Computed values

With mBJ, we obtain for ordered PbTe₀.₅S₀.₅ (P4/mmm) a computed energy gap of 0.40 eV.

Calculations on chalcopyrite CuGaTe2 (I-42d) with DFT-PBEsol yield a computed energy gap of 0.35 eV. In the lab, it shows a band gap of 1.2 eV (chalcopyrite, 300 K).

With PBE+D3(BJ), we obtain for T2-MgAl₂C₂ (P3̄m1) ((112̄0)-plane biaxial strain: -1.6%) a computed energy gap of 1.61 eV.

With GW (G0W0@PBE), we obtain for antifluorite Na₂Te a computed energy gap of 3.51 eV.

Calculations on half-Heusler LiZnP with DFT-HSE06 yield a computed energy gap of 1.93 eV. When LiZnP (F-43m) is measured, the band gap is 2.04 eV (optical measurement at room temperature).

Calculations on CsVBr3 (P63/mmc) (on the lattice of CsCdBr3) with DFT-PBEsol yield a computed energy gap of 0.66 eV.

Calculations on Ga2AlBN4 (P-42m) (+0.75% biaxial strain in the (001) plane) with r2SCANh yield a computed energy gap of 4.11 eV.

Calculations on B₂AsSb (P4̄m2) (at 12 gigapascals) with DFT-r2SCAN yield a computed energy gap of 0.87 eV.

With B3LYP, we obtain for zinc-blende AlP (+1% [111] uniaxial strain) a computed energy gap of 2.94 eV. Experiment gives unstrained AlP (F-43m) a band gap of 2.42 eV (298 K).

Calculations on hexagonal Li₃P ((112̄0)-plane biaxial strain: +0.5%) with DFT-PBE yield a computed energy gap of 0.72 eV.

With revPBE+D3(BJ), we obtain for ordered Ga₀.₅Al₀.₅N (P4/mmm) (-1.5% [110] uniaxial strain) a computed energy gap of 1.22 eV.

With HSE06@PBE, we obtain for the magnesium beryllium nitride MgBe₂N₂ (P3̄m1) (at 4.5 gigapascals) a computed energy gap of 5.51 eV.

Calculations on HfAg2In (Fm-3m) (on the lattice of HfCu2In) with DFT-PBEsol yield a computed energy gap of 0.00 eV.

Calculations on half-Heusler TiNiSn with DFT-PBEsol yield a computed energy gap of 0.45 eV.

With DFT-PBE, we obtain for geikielite (MgTiO₃) (R3̄) (at 7.5 gigapascals) a computed energy gap of 3.64 eV. Measurements on MgTiO3 (R-3) at ambient pressure find a band gap of 3.7 eV (298 K).

Calculations on face-centered cubic Pd (at 6 gigapascals) with rSCAN yield a computed energy gap of 0.00 eV. Measurements on Pd (Fm-3m) at ambient pressure find a band gap of 0 eV (a metal, no gap).